Simulation summary

Compound & Space group & Case & Theory & Remark & Result & observed \\
\hline
Hf$_{3}$N & P6$_{3}$22 & Sn on the Hf site, 1 in 18 & DFT-PBEsol & - & electronic density of states near the Fermi level (within about 0.4 eV) 0.545 states/eV per atom & - \\
La2InGe & Amm2 & neutral La vacancy (next to 4 Ge and 3 In), 28-atom cell, from the pure elements & r2SCAN+SOC & doubtful: it includes the strain energy of another functional's geometry & E$_{f}$ 2.89 eV & - \\
SnSr$_{2}$O$_{4}$ & P4$_{2}$/ncm & Y on the Sr site, 1 in 8 & DFT-PBEsol & - & calculated max. energy gap near E$_{F}$ 2.446 eV; calculated energy of the lowest unoccupied state relative to the highest occupied state 0.000 eV & undoped SnSr2O4 (Cmce): optical gap 4.6 eV (roughly, at an unstated temperature, by optical absorption) \\
post-perovskite MgSiO$_{3}$ & - & Cr on the Si site, 16.7% Cr & PBEsol+U & doubtful & calculated max. energy gap near E$_{F}$ 1.486 eV & undoped MgSiO3 (enstatite, Pbca): band gap 8.8 eV (300 K, normal-incidence specular reflectance) \\
YbZnPb & - & (10-10) film, about 8 Å thick, with Cd for the outermost Zn & HSE12 & doubtful & electronic density of states near the Fermi level (within about 0.2 eV) 0.453 states/eV per atom & - \\
InAl$_{9}$Ga$_{2}$P$_{6}$Sb$_{6}$ & P1 & middle pair & HISS & - & calculated max. energy gap near E$_{F}$ 1.329 eV; calculated energy of the lowest unoccupied state relative to the highest occupied state 1.329 eV & - \\
PtNa$_{2}$S$_{2}$ & Immm & (010) slab, 9.9 Å film & DFT (r2SCAN) & - & electron affinity χ 4.81 eV & - \\
In$_{3}$FeSc$_{4}$ & P4/mmm & - & PBEsol+DMFT & - & maximum dynamically screened moment of a d shell in the paramagnetic state 0.629 Bohr magnetons; maximum instantaneous local moment of a d shell 1.813 Bohr magnetons; quasi-particle mass in units of the bare band mass 1.273 & - \\
brownmillerite-type Al$_{2}$Ca$_{2}$O$_{5}$ & - & Ag on the Al site (6-fold site), 12.5% Ag & HISS & - & calculated energy of the lowest unoccupied state relative to the highest occupied state 3.330 eV & - \\
SnIn$_{3}$Cu$_{8}$ & P3m1 & neutral In vacancy (next to 12 Cu and 4 In), 36-atom cell, from the pure elements & DFT (r2SCAN) & - & E$_{f}$ 0.19 eV & - \\
Al$_{3}$W$_{6}$NbTa$_{2}$ & Immm & - & PET-OMAD-S (machine-learned potential) & doubtful: it relaxed to a cell whose proportions differ from the given one's by over 8% & maximum zone-centre phonon frequency ω$_{max}$ of the modelled cell 329.6 cm-1; mixing enthalpy with respect to Fm-3m TaW$_{2}$Al and Fm-3m NbW$_{2}$Al -1.309 meV/atom & - \\
AlCuSeTe & Cc & (010) slab, 8.2 Å film & DFT (r2SCAN) & - & calculated band gap 1.36 eV & - \\